DFT results

crystal & symmetry & functional & volume [Å³/atom] & expt. \\
\hline
beta-In2Se3 & R-3m & rev-vdW-DF2 & 25 & volume 27.85 Å³/atom (diffraction) \\